formula & symmetry & case & functional & remark & result & measured \\
\hline
InGa$_2$P$_2$Sb & Imm2, no. 44 & Si$_{\mathrm{P}}$ (next to 4 Ga), substituted fraction x = 1/10 & r²SCAN & - & a 4.016 Å; unit-cell parameter b 4.140 Å; length of lattice vector c 17.87 Å; mean dopant–neighbour distance over the 4 closest atoms 2.413 Å; relative variation of the volume per atom 0.289 % & - \\
Nb$_2$AlC MAX phase & - & S$_{\mathrm{C}}$, substituted fraction x = 1/8 & r²SCAN & - & a 3.133 Å; length of lattice vector c 13.97 Å; mean dopant–neighbour distance over the 6 closest atoms 2.324 Å; relative variation of the volume per atom 2.087 % & - \\
stannite Cu2CdSiTe4 & I-42m & Sc substituting for Cd, 1 in 4 & r²SCAN & - & a 6.177 Å; length of lattice vector c 11.80 Å; mean dopant–neighbour distance over the 4 closest atoms 2.827 Å; relative variation of the volume per atom 0.511 % & - \\
SnAs & - & Al$_{\mathrm{As}}$ in a sheet, substituted fraction x = 1/18 & HSE & - & a 4.075 Å; separation of the outermost nuclei along the surface normal 5.305 Å; mean dopant–neighbour distance over the 3 closest atoms 2.585 Å; per-atom area change ΔA/A$_0$ 1.692 % & - \\
K$_2$CdO$_2$ & Pbcn, no. 60 & Sr$_{\mathrm{K}}$, substituted fraction x = 1/16 & r²SCAN & - & a 9.957 Å; unit-cell parameter b 6.184 Å; length of lattice vector c 6.223 Å; mean dopant–neighbour distance over the 4 closest atoms 2.461 Å; relative variation of the volume per atom 0.437 % & - \\
YVO4 & I41/amd & Bi substituting for V, 1 in 6 & HSE & - & a 7.163 Å; length of lattice vector c 6.379 Å; mean dopant–neighbour distance over the 4 closest atoms 1.947 Å; relative variation of the volume per atom 2.992 % & - \\
cubic Laves phase PuPt$_2$ & - & Co$_{\mathrm{Pt}}$, substituted fraction x = 1/16 & GGA-PBEsol & doubtful & a 7.569 Å; mean dopant–neighbour distance over the 6 closest atoms 2.588 Å; relative variation of the volume per atom -1.242 % & - \\
Cu3PS4 & Pmn21 & Hg substituting for Cu (site 1 of 2), 1 in 12 & r²SCAN & - & a 7.459 Å; unit-cell parameter b 6.250 Å; length of lattice vector c 6.083 Å; mean dopant–neighbour distance over the 4 closest atoms 2.705 Å; relative variation of the volume per atom 3.390 % & - \\
Pt$_5$S$_4$Se$_5$Te & P3m1, no. 156 & Al$_{\mathrm{Pt}}$ (site 3 of 5), substituted fraction x = 1/15 & r2SCAN+D3(BJ) & - & a 3.679 Å; length of lattice vector c 25.83 Å; mean dopant–neighbour distance over the 6 closest atoms 2.528 Å; relative variation of the volume per atom -1.066 % & - \\
Co$_3$Ni & P6$_3$/mmc, no. 194 & - & GGA-PBEsol & - & a 4.910 Å; length of lattice vector c 3.974 Å; density 9.428 g/cm^3; avg. NN distance r$_{NN}$ 2.438 Å; shortest interatomic contact 2.435 Å & - \\
orthorhombic perovskite LaGaO$_3$ & - & S$_{\mathrm{O}}$ (site 2 of 2), substituted fraction x = 1/24 & r²SCAN & - & a 5.583 Å; unit-cell parameter b 7.817 Å; length of lattice vector c 5.596 Å; mean dopant–neighbour distance over the 2 closest atoms 2.221 Å; relative variation of the volume per atom 3.251 % & - \\
TiIr2Cu & P4/mmm & Zn substituting for Cu, 1 in 8 & r²SCAN & - & a 3.933 Å; length of lattice vector c 3.554 Å; mean dopant–neighbour distance over the 12 closest atoms 2.709 Å; relative variation of the volume per atom 0.361 % & - \\
CaLa$_2$HfO$_6$ & P2$_1$/c, no. 14 & - & r²SCAN & - & a 5.785 Å; unit-cell parameter b 6.002 Å; length of lattice vector c 10.13 Å & - \\
Nb$_2$C & Pbcn, no. 60 & Ta$_{\mathrm{Nb}}$, substituted fraction x = 1/16 & r²SCAN & - & a 4.956 Å; unit-cell parameter b 6.259 Å; length of lattice vector c 5.425 Å; mean dopant–neighbour distance over the 3 closest atoms 2.187 Å; relative variation of the volume per atom -0.114 % & - \\
MnAl & Pm$\bar{3}$m, no. 221 & W$_{\mathrm{Al}}$, 6.25% W doping & r²SCAN & - & a 3.039 Å; mean dopant–neighbour distance over the 8 closest atoms 2.644 Å; relative variation of the volume per atom 1.236 % & - \\
GeGa4Se7 & Pc & Cl substituting for Se (site 2 of 7), 1 in 28 & r²SCAN & - & a 7.664 Å; unit-cell parameter b 6.784 Å; length of lattice vector c 13.08 Å; mean dopant–neighbour distance over the 3 closest atoms 2.551 Å; relative variation of the volume per atom 1.139 % & - \\
Pd$_5$CuSe$_8$ & I$\bar{4}$m2, no. 119 & - & r²SCAN & - & a 7.429 Å; length of lattice vector c 10.51 Å & - \\
Sc$_4$HfN$_5$ & Immm, no. 71 & B$_{\mathrm{N}}$ (site 3 of 3), 10% B doping & r²SCAN & - & a 3.210 Å; unit-cell parameter b 4.530 Å; length of lattice vector c 16.14 Å; mean dopant–neighbour distance over the 6 closest atoms 2.303 Å; relative variation of the volume per atom 3.024 % & - \\
Ba2Au4Ga3Sb & C222 & K substituting for Ba, 1 in 6 & GGA-PBEsol & - & a 6.666 Å; unit-cell parameter b 6.681 Å; length of lattice vector c 10.35 Å; mean dopant–neighbour distance over the 18 closest atoms 3.571 Å; relative variation of the volume per atom -0.298 % & - \\
BaSr15 & P4/mmm & - & r²SCAN & - & a 6.157 Å; length of lattice vector c 24.21 Å & - \\
CeRu4Sn6 & I-42m & - & r²SCAN & - & a 6.882 Å; length of lattice vector c 9.796 Å; density 8.996 g/cm^3; avg. NN distance r$_{NN}$ 2.658 Å; shortest interatomic contact 2.588 Å & a = 6.881, c = 9.752 Å (tetragonal, non-centrosymmetric, single crystal, diffraction) \\
Hf$_2$As & I4/mmm, no. 139 & - & r²SCAN & - & a 3.902 Å; length of lattice vector c 14.93 Å; density 12.62 g/cm^3; avg. NN distance r$_{NN}$ 2.746 Å; mean nearest-neighbour (NN) distance of arsenic for a coordination number of 9 2.821 Å & - \\
Mg$_3$Cd$_3$S$_2$Te$_4$ & P1, no. 1 & - & r²SCAN & - & a 4.462 Å; unit-cell parameter b 8.891 Å; length of lattice vector c 9.731 Å & - \\
ScIrGa & Pnma, no. 62 & - & r²SCAN & - & a 6.360 Å; unit-cell parameter b 4.270 Å; length of lattice vector c 7.486 Å; density 10.03 g/cm^3; avg. NN distance r$_{NN}$ 2.568 Å; shortest interatomic contact 2.507 Å & - \\
BaZn2Sb2 & P-3m1 & - & r²SCAN & - & a 4.575 Å; length of lattice vector c 8.019 Å; density 5.843 g/cm^3; avg. NN distance r$_{NN}$ 2.878 Å; shortest interatomic contact 2.727 Å & - \\
YInI6 & - & sheet & HSE & - & a 7.546 Å; separation of the outermost nuclei along the surface normal 3.444 Å & - \\
Hf$_2$Se$_3$Te & P3m1, no. 156 & P$_{\mathrm{Te}}$ (site 1 of 2), substituted fraction x = 1/8 & r2SCAN+D3(BJ) & - & a 3.785 Å; length of lattice vector c 25.42 Å; mean dopant–neighbour distance over the 3 closest atoms 2.530 Å; relative variation of the volume per atom -1.058 % & - \\
HfTaN$_2$ & P$\bar{3}$m1, no. 164 & Sn$_{\mathrm{Hf}}$, substituted fraction x = 1/9 & r²SCAN & - & a 3.004 Å; length of lattice vector c 5.904 Å; mean dopant–neighbour distance over the 6 closest atoms 2.535 Å; relative variation of the volume per atom 1.685 % & - \\
Ba$_2$SrMg & P4/mmm, no. 123 & In$_{\mathrm{Mg}}$, substituted fraction x = 1/8 & r²SCAN & - & a 4.385 Å; length of lattice vector c 10.79 Å; mean dopant–neighbour distance over the 8 closest atoms 3.669 Å; relative variation of the volume per atom -0.548 % & - \\
double perovskite MgLa$_2$GeO$_6$ & - & Ir$_{\mathrm{Mg}}$, substituted fraction x = 1/4 & r²SCAN & - & a 5.578 Å; length of lattice vector c 13.29 Å; mean dopant–neighbour distance over the 6 closest atoms 2.153 Å; relative variation of the volume per atom 1.749 % & - \\
HfSe & I4$_1$md, no. 109 & P$_{\mathrm{Se}}$, substituted fraction x = 1/18 & r²SCAN & - & a 3.546 Å; length of lattice vector c 12.28 Å; mean dopant–neighbour distance over the 6 closest atoms 2.640 Å; relative variation of the volume per atom -0.321 % & - \\
ZrRh$_5$Si & P4/mmm, no. 123 & Pd$_{\mathrm{Rh}}$ (11-fold site), substituted fraction x = 1/20 & r²SCAN & - & a 3.968 Å; length of lattice vector c 6.648 Å; mean dopant–neighbour distance over the 2 closest atoms 2.435 Å; relative variation of the volume per atom 0.232 % & - \\